{"compound": "InB₅N₆", "space_group": "P3m1", "method": "PBE", "density [g/cm³]": 4.698, "mean distance to the nearest neighbour [Å]": 1.631, "lattice constant a [Å]": 2.600, "lattice constant c [Å]": 15.27, "mean distance from the In site to its 4 nearest neighbours [Å]": 2.522}
{"compound": "t-HfO₂", "method": "PET-OMAD-S+D3(BJ) (machine-learned potential)", "elastic constant C44 [GPa]": 41.88, "Poisson's ratio (Hill average)": 0.307, "experiment": "HfO2 (phase not stated): Poisson's ratio = 0.2"}
{"compound": "lead zirconium titanium oxide Pb₂ZrTiO₆", "space_group": "R3m", "method": "PBEsol", "lowest optical phonon at the zone centre (negative if imaginary) [cm⁻¹]": -67.21, "mean electronic relative permittivity": 6.916, "long-wavelength refractive index (mean over directions)": 2.630, "birefringence (extraordinary less ordinary index)": -0.094, "experiment": "PbZr0.5Ti0.5O3 (alloy, P4mm): refractive index = 2.54 (film, ellipsometry at 633 nm); PbZr0.5Ti0.5O3 (perovskite, P4mm): electronic permittivity = 5.64 (film, spectroscopic ellipsometry)"}
{"compound": "rhombohedral NaNiO₂", "system": "external pressure of 5 GPa", "method": "MACE-MPA-0 (machine-learned potential)", "volume [Å³/atom]": 9.8, "experiment": "NaNiO2 (C2/m) at ambient pressure: volume = 9.98 Å³/atom (diffraction)"}
{"compound": "BaCaHf2O6", "space_group": "I4mm", "method": "PBE", "remark": "doubtful", "hole mass (harmonic mean over directions) [m_e]": 1.358}
{"compound": "InPS₄", "space_group": "I4̄", "system": "+3% uniaxial strain parallel to [100]", "method": "PBE", "calculated band gap [eV]": 2.34, "experiment": "unstrained InPS4 (I-4): band gap = 3.44 eV"}
{"compound": "vanadium tungsten nitride VWN₂", "space_group": "P6̄m2", "method": "PBE", "formation energy [eV/atom]": -0.72}
{"compound": "indium aluminum nitride InAl₂N₃", "space_group": "Cmc2₁", "system": "-0.75% uniaxial strain parallel to [001]", "method": "PBEsol", "volume [Å³/atom]": 11.9}